Simulation summary

In the lab, unstrained InSb (F-43m) shows a volume of 34.12 Å³/atom (diffraction). We ran DFT-PBEsol on InSb (+1% equibiaxial strain in (001)) and found that its volume per atom is 35 A^3/atom.
When cubic RbPbI3 (Pm-3m) is calculated with DFT (LDA), the effective mass of electrons is 0.12 m₀.